Simulation summary

According to PBE0@PBE, Mo3SeTe7W (P3m1, trigonal) (biaxially strained by +1.5% in the (0001) plane) has a theoretical minimum direct band gap of 1.748 eV.
At the PET-OMAD-S (machine-learned potential) level, Ag4Rh2HgSi (R3m) (remark: without LO-TO splitting) shows a maximum zone-center phonon frequency (no LO-TO splitting) of 340 1/cm.
According to DFT-PBEsol, hcp Cd (biaxially strained by -1.5% in the (10-10) plane) (remark: doubtful) has a ΔE vs. the undeformed cell of 4.574 meV/atom.
According to PBE+U, Co2Cs5FeO6 (I-42d, tetragonal) has an a of 8.519 Å and a c of 18.26 Å.
According to DFT-r2SCAN, CGe4Sn2Zr3 (Imm2, orthorhombic) has a crystal density of 5.249 g/cm3, an average distance from each atom to its closest neighbor of 2.516 Å, an a of 4.138 Å, a unit-cell parameter b of 4.144 Å, a c of 30.02 Å and an average distance from the Zr site to its first coordination shell of 2.560 Å.
According to DFT-PBE, AlAsGaSb (P3m1, trigonal) (biaxially strained by -0.5% in the (0001) plane) has an a of 4.211 Å, a c of 6.980 Å, a crystal density of 4.544 g/cm3, an average distance from each atom to its closest neighbor of 2.544 Å, a d_min(Sb–first shell) of 2.632 Å and a maximum first-shell bond length around antimony of 2.689 Å.
At the revPBE level, HfTaW (Imma, orthorhombic) shows a density of electronic states g(E) within roughly 0.2 eV on either side of the Fermi level of 1.105 states/eV per atom.
According to GW (G0W0 from PBE), Al2AsSb (R3m, rhombohedral) (strained +3.6% in shear between [0001] and [1-100]) has a theoretical band gap Eg of 1.3 eV.
At the PW91 level, Sn2SiGeO8 (Pmmm) (+1% biaxial strain in the (001) plane) shows a theoretical minimum direct band gap of 0.954 eV.
At the DFT-PBE level, BiCl6LiRb2 (P4/mmm, tetragonal) shows a directionally averaged hole effective mass (harmonic mean) of 0.217 mₑ.
At the DFT-PBEsol level, AuBi4Gd2 (P-4m2, tetragonal) shows a cell volume per atom of 28 Å³/atom.
At the DFT-r2SCAN level, Ge2MoSi2W (Amm2, orthorhombic) (biaxially strained by +2% in the (001) plane) shows a maximum first-shell bond length around germanium of 2.730 Å and an out-of-plane strain normal to (001) of -0.705 %.
At the PET-OMAD-S (machine-learned potential) level, Ru3Pt (Imm2) (+1.5% biaxial strain in the (001) plane) shows a cell volume per atom of 14 Å³/atom.
At the DFT-PBE level, 4H-Ge shows an a of 4.069 Å, a c of 13.31 Å, a crystal density of 5.056 g/cm3 and an average distance from each atom to its closest neighbor of 2.488 Å. Measurements on it find a = 3.99, c = 13.107 Å (4-layer polytype, powder X-ray diffraction refinement). Measurements on Ge (α, Fd-3m) find a density of 5.32 g/cm³.
At the DFT-r2SCAN level, AsCNb2 MAX phase (biaxially strained by +0.75% in the (0001) plane) shows an out-of-plane strain normal to (0001) of -0.597 %.
At the DFT-PBEsol level, Al2O5Si (C2/c, monoclinic) shows a bulk elastic modulus of 240 GPa. Experiment gives Al2O5Si (sillimanite, Pnma) a bulk modulus of 170.8 GPa (298 K, adiabatic, Voigt-Reuss-Hill average).